DFT results

crystal & space group & system & method & remark & result & experiment \\
\hline
VReS2Te2 & P-6m2 & - & PBE+D3(BJ) & - & energy of formation -0.44 eV/atom & - \\
K$_{2}$GeAs$_{2}$ & Ibam, #72 & - & DFT-r2SCAN & - & lowest optical phonon at the zone centre (negative if imaginary) 66.00 cm⁻¹ & - \\
CdSbAlS$_{4}$ & I-4, #82 & - & DFT-PBEsol & - & volume 24.6 Å³/atom & - \\
ordered Si$_{0.125}$Ge$_{0.875}$ & Cm, #8 & (010) biaxial strain, ε = +1% & GFN1-xTB (tight binding) & - & volume 24.3 Å³/atom & - \\
W2MoN3 & P3m1 & -1% biaxial strain in the (0001) plane & PET-MAD-S 1.6 (machine-learned potential) & - & energy relative to the unstrained cell 1.514 meV/atom; mean in-plane stress, positive in tension -1.963 GPa & - \\
δ-gallium(II) selenide & - & uniaxial strain ∥ [11-20]: +1%, transverse dimensions constant & HSE06@PBE & - & theoretical band gap 1.58 eV & GaSe (P63mc): band gap 3.5 eV (film, 1 layer, 77 K, scanning tunnelling spectroscopy) \\
PtPdSi$_{2}$ & Pmn2$_{1}$, #31 & - & SevenNet-0 (machine-learned potential) & - & volume 15.2 Å³/atom & - \\
ordered Sn$_{0.5}$Ge$_{0.25}$Si$_{0.25}$ & Pmm2, #25 & (001) biaxial strain, ε = -1% & PET-OMat-S (machine-learned potential) & - & lowest optical phonon at the zone centre (negative if imaginary) 57.13 cm⁻¹ & - \\
scandium tantalate (ScTaO$_{4}$) & P-4m2, #115 & in the YTaO$_{4}$ lattice & DFT-PBEsol & - & mean distance to the nearest neighbour 2.030 Å; mean distance from the Sc site to its 4 nearest neighbours 2.075 Å & - \\
SnZnPF & P4/mmm, #123 & - & DFT-PBEsol & - & volume 18.1 Å³/atom & - \\
rutile titania & - & (001) biaxial strain, ε = -1.5% & Buckingham (force field) & - & energy relative to the unstrained cell 6.676 meV/atom; mean in-plane stress, positive in tension -7.197 GPa & - \\
huntite-type GdAl$_{3}$B$_{4}$O$_{12}$ & - & - & PBE+U & - & energy of formation -3.24 eV/atom & - \\
PrNi2Sb2 & I4/mmm & - & DFT-PBE & not the ground state; doubtful & density of states within about 0.2 eV of the Fermi level 1.917 states/eV per atom; spin polarisation near the Fermi level 75.87 %; largest spin moment on one atom 2.226 μB & - \\
ThIr2Si2 & P4/nmm & +3% biaxial strain in the (001) plane & SevenNet-0 (machine-learned potential) & - & volume 18.0 Å³/atom & - \\
Ge$_{7}$Si$_{5}$ & Cm, #8 & - & GFN1-xTB (tight binding) & - & hole mass (harmonic mean over directions) 0.151 m_e & - \\
hcp rhodium metal & P6$_{3}$/mmc, #194 & +1% [0001] uniaxial strain & DFT-PBE & - & density of states within about 0.2 eV of the Fermi level 1.758 states/eV per atom; energy relative to the unstrained cell 1.367 meV/atom; uniaxial stress, positive in tension 2.869 GPa & - \\